| Compound | Symmetry | System | experiment | Functional | Average volume per atom [Å³ per atom] |
|---|---|---|---|---|---|
| cubic ZrN | - | +1% biaxial strain in the (001) plane | unstrained ZrN (Fm-3m): volume = 11.99 Å³/atom (diffraction) | PET-MAD-S 1.6 (machine-learned potential) | 12.4 |
| Zn2MgO3 | P3m1 | - | - | rigid-ion Morse (force field) | 11.8 |
| SiC7 | P-43m | +2.4% biaxial strain in the (001) plane | - | PET-OMat-S (machine-learned potential) | 7.2 |
| Sn5C3 | P-43m | - | - | LDA | 19.1 |
| SnCd4SiO8 | I-4 | - | - | PBEsol | 14.5 |
| calcite-type VBO3 | - | - | volume = 8.64 Å³/atom (diffraction) | MACE-MPA-0 (machine-learned potential) | 9.4 |
| Nb4SbAsP2 | Pc | - | - | PET-OMat-S (machine-learned potential) | 17.9 |
| GeSnO2 | P4mm | - | - | rVV10 | 16.8 |